Calculated properties

formula; space group; case; functional; remark; result; measured
triclinic O8 P2 Pd3; P-1; -; MACE-MPA-0 (machine-learned potential); -; lowest q = 0 optical phonon frequency ν_opt (minus sign if imaginary) 95.44 cm^-1; -
monoclinic Cd1 P1 Sb1; C2; -; HSE06; doubtful: it includes the strain energy of another functional's geometry; enthalpy of formation -0.06 eV atom⁻¹; -
Rh2Cu2Zn; R-3m; -; PBEsol; -; "density of states within about 0.2 eV of the Fermi energy 0.792 states/eV per atom; isotropic shear modulus μ (Hill approximation) 83.28 GPa; isotropic Young's modulus in the Voigt–Reuss–Hill (VRH) scheme 218.6 GPa; single-crystal elastic constant C11 350.9 GPa; single-crystal elastic constant C12 135.2 GPa; single-crystal elastic constant C13 112.7 GPa"; -
Nb2Co3Si; P63/mmc; -; PET-OMat-S (machine-learned potential); -; "isotropic shear modulus μ (Hill approximation) 109.3 GPa; isotropic Young's modulus in the Voigt–Reuss–Hill (VRH) scheme 278.1 GPa; single-crystal elastic constant C11 373.7 GPa; single-crystal elastic constant C12 113.4 GPa; single-crystal elastic constant C13 125.7 GPa; single-crystal elastic constant C33 356.8 GPa"; -
rhombohedral Li1 Na1 O6 Ta2; R3; ordered R3 structure with 46% unlike-atom pairs; LDA; -; computed electronic band gap 4.55 eV; -
monoclinic C6H11I3N2O; P21/c; -; LDA; -; V/N 12.6 Å³ per atom; volume = 13.64 Å³/atom (150 K, diffraction)
orthorhombic Ag1 Al1 Te2; Pmn21; -; MACE-MPA-0 (machine-learned potential); -; total energy with respect to the I-42d-ordered phase 79.95 meV/atom; -
tetragonal Co3 Mn2 Ni5; P4/mmm; -; PBEsol; -; computed electronic band gap 0.00 eV; -
tetragonal Hf1 Pd1 Rh1 Zn1; I-4m2; -; r²SCAN; -; "volumetric mass density 12.20 g/cm3; mean distance to the closest neighbouring atom 2.741 Å; unit-cell edge length a 4.152 Å; c 7.161 Å; mean Pd-site bond distance (CN = 12) 2.806 Å"; -
monoclinic B2 C2 La3 N2; C2/m; (100) plane strained biaxially by -1%; r²SCAN; -; "unit-cell edge length a 13.04 Å; lattice parameter b 3.768 Å; c 6.613 Å; volumetric mass density 5.776 g/cm3; mean distance to the closest neighbouring atom 1.803 Å; minimum first-shell coordination distance d_min of La 2.581 Å"; -
HfFe4Zr; F-43m; -; LDA; -; magnetic moment per atom 0.51 μ_B/atom; -
tetragonal Al1 Ta4 W5; P4/mmm; (100) plane strained biaxially by -1.2%; r²SCAN; -; "c 15.21 Å; volumetric mass density 16.98 g/cm3; mean distance to the closest neighbouring atom 2.759 Å; minimum first-shell coordination distance d_min of Al 2.679 Å; distance from aluminum to the furthest atom in its first coordination sphere 3.317 Å; strain component in the direction normal to (100) 1.222 %"; -
Y2Pd2In; P4/mbm; -; LDA; -; density of states within about 0.2 eV of the Fermi energy 0.525 states/eV per atom; -
chalcopyrite CdSiAs2; -; +1% uniaxial strain parallel to [001]; r²SCAN; -; V/N 24.0 Å³ per atom; -
triclinic C12H16Cl2AuN4O2; P-1; under an applied pressure of 8 GPa; r²SCAN+D3(BJ); -; "distance from chlorine to the furthest atom in its first coordination sphere 2.489 Å; relative change in volume ΔV/V0 -22.41 %"; -
NbPt; P4/nmm; -; SCAN; -; "density of states within about 0.2 eV of the Fermi energy 0.611 states/eV per atom; average electron speed at the Fermi level 4.749 10⁵ m/s"; -
tetragonal Ag1 Ni4 Sb1 Sn2; I4/mmm; -; PBEsol; -; density of states within about 0.2 eV of the Fermi energy 0.666 states/eV per atom; -
tetragonal Fe1 Ni9 Zn2; P4/mmm; under an applied pressure of 2.5 GPa; PBEsol; -; "density of states within about 0.4 eV of the Fermi energy 1.051 states/eV per atom; spin polarisation near the Fermi level -32.42 %; largest on-site spin moment 2.611 Bohr magnetons"; -
PtCoNi2B4; Pm; -; WC; -; density of states within about 0.2 eV of the Fermi energy 0.505 states/eV per atom; -
monoclinic Ca1 Ga1 Mg5 Sn1; C2/c; -; LDA; -; enthalpy of formation -0.21 eV atom⁻¹; -
InGa4P2As3; Imm2; -; LDA; -; computed electronic band gap 0.49 eV; -
InAl4N2As3; I-4m2; -; HSE06; without LO-TO splitting; maximum zone-center phonon frequency (no LO-TO splitting) 555 cm^-1; -
trigonal La1 O6 Pt1 Sb1; P-31m; -; PBEsol; -; enthalpy of formation -1.83 eV atom⁻¹; -
monoclinic As3 N5; C2/c; -; vdW-DF2; -; hole effective mass mh* harmonically averaged over directions 0.977 m_e; -
tetragonal Au2 Ge7 La4 Ni6 Si1; I-42m; -; AM05; -; density of states within about 0.4 eV of the Fermi energy 0.579 states/eV per atom; -
orthorhombic Al1 In4 P4 Sb1; Imm2; under an applied pressure of 1 GPa; r²SCAN; doubtful; extinction coefficient at 589 nm 0.311; -
ScInAl2N4; Cmmm; at 6 GPa; SCAN+rVV10; -; computed electronic band gap 2.68 eV; -
rhombohedral S2 Se2 Sn1 W1; R3m; under an applied pressure of 3 GPa; LDA; -; density of states within about 0.2 eV of the Fermi energy 0.222 states/eV per atom; -
Sr2NiO3Cl; P4/nmm; -; PBEsol; -; magnetic moment per atom 0.13 μ_B/atom; -
hexagonal Mo2 Nb1 Se4 Te2; P-6m2; -; r²SCAN+D3(BJ); -; "volumetric mass density 6.859 g/cm3; mean distance to the closest neighbouring atom 2.623 Å; unit-cell edge length a 3.381 Å; c 20.94 Å; mean Nb-site bond distance (CN = 6) 2.780 Å"; -
trigonal Cd1 Cu2 Sb2 Sr1; P-3m1; -; r²SCAN; -; enthalpy of formation -0.38 eV atom⁻¹; -
monoclinic NbTe2; C2/m; -1.5% biaxial strain in the (100) plane; PET-OMat-S (machine-learned potential); -; V/N 26.8 Å³ per atom; unstrained NbTe2 (C2/m): volume = 26.20 Å³/atom (diffraction)